First-principles data

orthorhombic TiCdN2 in Pna21 by DD-RSH-CAM => theoretical energy gap 3.15 eV
K2Pd3Se4 in Fmmm, (110) surface, 10.9 Å film by HISS => theoretical energy gap 0.00 eV
C14 Ir2Mg(10-10) slab, film thickness 8.9 Å by optPBE-vdW => theoretical energy gap 0.00 eV
CaAgTeI in C2/m by r2SCAN-L => theoretical energy gap 2.30 eV
cubic ZnIr2Hf(110) slab in Fm-3m, film thickness 4.4 Å by DFT-PBEsol => theoretical energy gap 0.00 eV
tetragonal In2CuAu6 in P42/mnm by BEEF-vdW => theoretical energy gap 0.00 eV
orthorhombic germanium(IV) oxide (GeO2) in Pna21, (010) facet, film thickness 10.8 Å by HSEsol => theoretical energy gap 4.02 eV; vs experiment: bulk GeO2 (rutile, P42/mnm): band gap 4.68 eV (10 K, optical absorption)
triclinic Hg4CdSeTe4 in P1 by SCAN => theoretical energy gap 0.00 eV
trigonal Y2CI2 in P-3m1, free-standing 2D crystal, 3L by optB88-vdW => theoretical energy gap 0.49 eV
orthorhombic Bi2BaO6(010) slab in Fddd, film thickness 8.1 Å by optPBE-vdW => theoretical energy gap 1.41 eV; vs experiment: bulk Bi2BaO6 (P-31m): optical gap 2.6 eV (diffuse reflectance)
orthorhombic SnAuCa4N2(010) slab in Amm2, film thickness 3.5 Å by HSEsol => theoretical energy gap 0.00 eV
HfFeRhAl, (110) film, about 9 Å thick, with Ga for the outermost Al by DFT (r2SCAN) => theoretical energy gap 0.00 eV
cubic YPo(10-10) slab in Fm-3m, film thickness 3.8 Å by hybrid DFT (HSE06) => theoretical energy gap 0.00 eV
tetragonal Zn4Cu4Hf(110) slab in I4/mmm, film thickness 11.9 Å by HSE12 => theoretical energy gap 0.00 eV
monoclinic Sn4Rh5Ir3 in Pm by HSEsol+SOC => theoretical energy gap 0.00 eV
tetragonal Ba2Se3(110) slab in I41md, film thickness 8.6 Å by HISS+SOC => theoretical energy gap 2.81 eV
orthorhombic Bi2CoLa4 in Cmmm by HISS+SOC => theoretical energy gap 0.00 eV
orthorhombic SnIn3Ag4Au2 in Amm2 by hybrid DFT (HSE06) => theoretical energy gap 0.00 eV
tetragonal VRb2F2Br4(100) slab in I4/mmm, film thickness 11.2 Å by hybrid DFT (HSE06) (remark: doubtful: the step to a band edge, which was taken from another method's bands, may not hold here) => theoretical energy gap 1.91 eV
monoclinic ZrTeSe4 in C2/m, free-standing 2D crystal, layer count 1 by rev-vdW-DF2 => theoretical energy gap 1.01 eV
Mn3Co4Ga in I4/mmm, (100) surface, 7.9 Å film by HSEsol => theoretical energy gap 0.00 eV
monoclinic In2Ba3Ge4 in C2/m by PBEsol+D3 => theoretical energy gap 0.00 eV
orthorhombic BiAsS3(010) slab in Pnma, film thickness 5.7 Å by HISS => theoretical energy gap 2.01 eV
Mn2TiS4 in C2/m, (110) surface, 9.4 Å film by hybrid DFT (HSE06) => theoretical energy gap 0.00 eV